Within HSE06, Mn4Si7 (space group P-4c2) ([001] axis strained uniaxially by -0.8%) (remark: doubtful) is found to have a hole mass (harmonic mean over directions) of 1.829 m_e.
wurtzite zinc telluride (space group P63mc) (biaxially strained by +3% in the (11-20) plane, cell otherwise fixed) was studied in PBEsol+D3, where its hole mass (harmonic mean over directions) equals 0.209 m_e, its energy relative to the unstrained cell equals 18.43 meV/atom and its mean in-plane stress, positive in tension equals 3.244 GPa. When unstrained ZnTe (phase not stated) is measured, the hole mass is 0.6 m_e (300 K, zincblende and wurtzite not distinguished).
Within r2SCAN+rVV10, CH8N4O4S (space group P-1) (at 0.5 gigapascals) (remark: doubtful) is found to have a hole mass (harmonic mean over directions) of 5.018 m_e.
MgSn3O4 (space group P4mm) (at 1 gigapascals) was studied in rev-vdW-DF2, where its hole mass (harmonic mean over directions) equals 1.003 m_e.
SnPbCd2Br4I4 (space group P-1) (biaxially strained by +2.25% in the (100) plane, cell otherwise fixed) was studied in rVV10, where its hole mass (harmonic mean over directions) equals 1.362 m_e, its energy relative to the unstrained cell equals 4.605 meV/atom and its mean in-plane stress, positive in tension equals 0.840 GPa.
Cd2Hg2SSe2Te (space group Amm2) was studied in HSE06 (remark: doubtful: the gap is so narrow that the bands may be inverted), where its hole mass (harmonic mean over directions) equals 0.104 m_e.
Within r2SCAN, a sheet of NpI3 is found to have a hole mass (harmonic mean over directions) of 0.616 m_e and a largest spin moment on one atom of 3.970 μB.
CsAlS2 (space group C2/c) (uniaxially strained by -2.25% along [010], zero transverse strain) was studied in LDA, where its hole mass (harmonic mean over directions) equals 1.880 m_e.
Ca4PS2Cl (space group I4/mmm) was studied in r2SCAN, where its hole mass (harmonic mean over directions) equals 0.629 m_e, its shear modulus (Hill average) equals 37.11 GPa, its Young's modulus (Hill average) equals 90.16 GPa, its elastic constant C11 equals 127.3 GPa and its elastic constant C12 equals 21.34 GPa.
Within LDA, Be3Cd3SeTe5 (space group P3m1) is found to have a hole mass (harmonic mean over directions) of 0.297 m_e.
Within LDA, SbS2 (space group C2/m) is found to have a hole mass (harmonic mean over directions) of 0.297 m_e.
Within r2SCAN, RbLa2TlSe4 (space group P-6m2) is found to have a hole mass (harmonic mean over directions) of 1.092 m_e.
Within r2SCAN+D3(BJ), C4Cl3CoO4Ge (space group R3) (at 0.5 gigapascals) (remark: doubtful) is found to have a hole mass (harmonic mean over directions) of 9.014 m_e.
r-boron nitride (at 1.5 gigapascals) was studied in BEEF-vdW, where its hole mass (harmonic mean over directions) equals 0.975 m_e.
Within PBEsol, orthorhombic tungsten(VI) oxide (space group Pbcn) (at 4 gigapascals) (remark: doubtful: the result may have an error that comes from the set-up or the analysis) is found to have a hole mass (harmonic mean over directions) of 1.802 m_e.
Within TASK, 9R-zinc sulphide is found to have a hole mass (harmonic mean over directions) of 0.494 m_e. When ZnS (phase not stated) is measured, the hole mass is 0.58 m_e (300 K, zincblende and wurtzite not distinguished).
C10H6N4O4 (space group Fmmm) was studied in rVV10 (remark: doubtful), where its hole mass (harmonic mean over directions) equals 1.762 m_e.
Within rMS-RPBEl, As2SSe2 (space group C2/m) (at 1 gigapascals) is found to have a hole mass (harmonic mean over directions) of 0.430 m_e and a median energy of the optical transitions of 2.881 eV.
Within PBEsol, Al6S2OSe6 (space group Imm2) is found to have a hole mass (harmonic mean over directions) of 1.567 m_e.
Within r2SCAN, Li2ThBi2 (space group P-3m1) is found to have a hole mass (harmonic mean over directions) of 0.292 m_e, a shear modulus (Hill average) of 24.56 GPa, a Young's modulus (Hill average) of 60.87 GPa, an elastic constant C11 of 78.83 GPa and an elastic constant C12 of 19.69 GPa.
Within r2SCAN, InAlGe2O7 (space group C2/m) (remark: doubtful) is found to have a hole mass (harmonic mean over directions) of 2.689 m_e.
CdSn2Zn3O6 (space group P4mm) was studied in TASK (remark: doubtful: the gap is so narrow that the bands may be inverted), where its hole mass (harmonic mean over directions) equals 0.796 m_e.
Within LDA (VWN), Bi2O2Se (bismuth oxyselenide) (space group I4/mmm) is found to have a hole mass (harmonic mean over directions) of 0.465 m_e. In the lab, it shows a hole mass of 0.3 m_e (single crystal, transverse, ARPES).
C6H6N2O2Te (space group P-1) was studied in rVV10, where its hole mass (harmonic mean over directions) equals 2.181 m_e.
Mg2SnSiN4 (space group I-42m) (at 4.5 gigapascals) was studied in PBEsol, where its hole mass (harmonic mean over directions) equals 1.429 m_e.
Lu2MoO6 (space group I-42m) was studied in mTASK (remark: doubtful), where its hole mass (harmonic mean over directions) equals 1.940 m_e.
Fr2KInCl6 (space group Fm-3m) was studied in SCAN (remark: doubtful), where its hole mass (harmonic mean over directions) equals 2.288 m_e.
Cs2Na2HgSb2 (space group R-3m) was studied in HLE16 (remark: doubtful), where its hole mass (harmonic mean over directions) equals 1.379 m_e.
α-PbO2-type tin dioxide (space group Pbcn) ((100) plane strained biaxially by -4.5%) was studied in optB88-vdW, where its hole mass (harmonic mean over directions) equals 1.161 m_e.
Within PBEsol, Cs2H2SSe (space group P-1) (at 1.5 gigapascals) is found to have a hole mass (harmonic mean over directions) of 0.688 m_e and a median energy of the optical transitions of 7.013 eV.
β-oxygen (space group R-3m) was studied in MS1, where its hole mass (harmonic mean over directions) equals 4.359 m_e and its largest spin moment on one atom equals 0.825 μB.
Within MS-PBEl, C24H16F4I2N2 (space group P-1) ([010] axis strained uniaxially by -1.2%) (remark: doubtful: the cells may differ in a second way, such as a distortion that only some of them made, so their differences needn't come from the stated change) is found to have a hole mass (harmonic mean over directions) of 5.466 m_e.